* gallium monotelluride in R-3m, No. 166: rev-vdW-DF2 volume 30.9 Å³/atom; vs experiment: GaTe (C2/m): volume 29.94 Å³/atom (diffraction)
* chalcopyrite BeSiAs₂: r2SCAN meta-GGA volume 18.9 Å³/atom
* Sr₂NbO₄Cl in Pbcm, No. 57: r2SCAN meta-GGA volume 18.9 Å³/atom
* YCuTe₂ in I-42d, No. 122: HSE06 hybrid DFT theoretical band gap 1.94 eV; vs experiment: YCuTe2 (low-temperature trigonal, P-3m1): band gap 0.6 eV (ceramic)